Task: estimate the HSE06 result for Ge1 N8 Si2 Sn2 Zr1 (#6).
Answer: calculated smallest direct gap 2.645 eV

Measurements on BN (F-43m) find a formation enthalpy of -266.8 kJ/mol (cubic (c-BN), 298 K, fluorine combustion calorimetry).
Q: What does PET-MAD-S 1.6 (machine-learned potential) give for boron nitride (#216) (remark: doubtful: it includes the strain energy of another functional's geometry)?
A: The formation energy is -1.4 eV per atom.

Q: What does r2SCAN give for Cr1 In6 O9 Sn2 (#225)?
A: The net magnetic moment is 0.2 μB per atom.

Q: What does PBE give for a two-dimensional crystal of Cl2 In1 Se2 Y1?
A: The mean electron effective mass is 0.51 electron masses.

Q: What does rSCAN give for Co1 Hf2 Ni3 Si4 (#21) (biaxially strained by +1.5% in the (001) plane)?
A: The net magnetic moment is 0.1 μB per atom.

Measurements on Fe3Ga (Pm-3m) find a volume of 12.67 Å³/atom (diffraction).
Q: What does PBEsol give for D03 Fe3Ga?
A: The volume is 11 Å³ per atom.

Q: What does CHGNet 0.3.0 (machine-learned potential) give for ordered ReW0.5Mo0.5O6 (#99) (biaxially strained by -0.8% in the (001) plane)?
A: The volume is 14 Å³ per atom.

Task: estimate the GFN1-xTB (tight binding) result for monoclinic gallium sesquioxide (biaxially strained by -1.2% in the (001) plane).
Answer: energy relative to the unstrained cell 2.497 meV/atom and mean in-plane stress, positive in tension -3.065 GPa

Q: What does HSE06@PBE give for a two-dimensional crystal of Sb2 Se2 Te1 (in-plane strain: +0.8%, biaxial)?
A: The calculated smallest direct gap is 1.270 eV.

Q: What does PBE give for ordered Hf0.5Ti0.5Si (#11)?
A: The formation energy is -0.8 eV per atom.

Task: estimate the LAK result for ordered Mg0.5Zn0.5Cl2 (#115) (uniaxial [110] strain of +2%, laterally clamped).
Answer: calculated band gap 5.0 eV

Task: estimate the WC result for Pt6GaPb (P4/mmm) (+1.5% biaxial strain in the (100) plane).
Answer: density of states within about 0.2 eV of the Fermi level 0.518 states/eV per atom

Q: What does revPBE+D3(BJ) give for S1 Se1 Sn1 (#156)?
A: The calculated smallest direct gap is 0.789 eV.

Task: estimate the PET-OMAD-S (machine-learned potential) result for LaIrP (I41md) (-1.5% biaxial strain in the (110) plane).
Answer: lowest optical phonon at the zone centre (negative if imaginary) 10.70 cm⁻¹

Task: estimate the PET-OMAD-S (machine-learned potential) result for Hf2 Mo1 N4 Zr1 (#156) (remark: without LO-TO splitting).
Answer: highest zone-center phonon frequency 512 cm⁻¹

Task: estimate the PBE result for Mo1 N3 W2 (#38) (biaxially strained by +1.5% in the (010) plane).
Answer: volume 11 Å³ per atom

Task: estimate the LAK result for ordered In0.75Al0.25As (#8) (Cm-ordered, unlike-pair fraction 46%) (remark: doubtful: it includes the strain energy of another functional's geometry).
Answer: energy relative to the Cm order with 42% unlike pairs -4.399 meV/atom

Q: What does PBEsol give for Hg1 La2 Pb1 Si2 (#44) (uniaxially strained by +0.75% along [100])?
A: The longest distance from Si to its first shell of neighbours is 2.639 Å and the mean transverse strain is -0.239 %.

Task: estimate the PBE result for ordered AlAs0.5Sb0.5 (#115).
Answer: elastic constant C13 41.82 GPa, elastic constant C33 86.30 GPa, elastic constant C44 41.57 GPa, Poisson's ratio (Hill average) 0.257, Vickers hardness (empirical estimate) 5.009 GPa and longitudinal speed of sound in a polycrystal 5.108 km/s

Task: estimate the r²SCAN+D4 result for Au1 Li2 Sb1 (#216) (lattice fixed to that of Li2AgSb).
Answer: density of states within about 0.2 eV of the Fermi level 0.053 states/eV per atom

Q: What does PBE give for Pb1 S4 Sc2 (#62) (uniaxial [001] strain of +3%, laterally clamped)?
A: The energy relative to the unstrained cell is 6.853 meV/atom and the uniaxial stress, positive in tension is 3.431 GPa.

Q: What does PBEsol give for C6 Ta1 V4 W1 (#174)?
A: The volume is 10 Å³ per atom.

Task: estimate the LDA result for Mg1 Pb1 Se1 Te1 (#160) (lattice fixed to that of PbCdSeTe).
Answer: calculated smallest direct gap 0.745 eV

Task: estimate the PBEsol result for Ga3PAsSb (P3m1).
Answer: volume 24 Å³ per atom

Q: What does MACE-MPA-0 (machine-learned potential) give for C3 Cr1 Nb1 Ta1 (#156)?
A: The lowest optical phonon at the zone centre (negative if imaginary) is 97.59 cm⁻¹.

Task: estimate the rev-vdW-DF2 result for As2 Se2 Sn1 Te2 (#160).
Answer: density 6.083 g/cm³, mean distance to the nearest neighbour 2.819 Å, lattice constant a 4.075 Å, lattice constant c 38.81 Å and mean distance from the As site to its 6 nearest neighbours 2.902 Å

Q: What does PBEsol give for ordered Hf0.625Zr0.375N (#8) (uniaxially strained by -3% along [010]) (remark: doubtful)?
A: The energy relative to the unstrained cell is 12.61 meV/atom.

Task: estimate the HSE06 result for S2 Sc1 Tl1 (#194) (biaxially strained by +1% in the (10-10) plane).
Answer: calculated smallest direct gap 2.731 eV

Q: What does PBEsol give for D019 Ti3Ga (#194) (remark: doubtful)?
A: The density of states within about 0.2 eV of the Fermi level is 0.733 states/eV per atom.

Task: estimate the PBE+D3(BJ) result for ordered AlSe0.5S0.5 (#187).
Answer: lattice constant a 3.636 Å, lattice constant c 15.99 Å, density 2.994 g/cm³, mean distance to the nearest neighbour 2.382 Å, shortest distance from Al to its first shell of neighbours 2.337 Å and longest distance from Al to its first shell of neighbours 2.570 Å

Q: What does PBE give for Hf1 Ni6 Ta1 (#187)?
A: The density of states within about 0.2 eV of the Fermi level is 0.462 states/eV per atom.

Q: What does PET-OMat-S (machine-learned potential) give for Al2 Ga3 In1 N6 (#8)?
A: The volume is 12 Å³ per atom.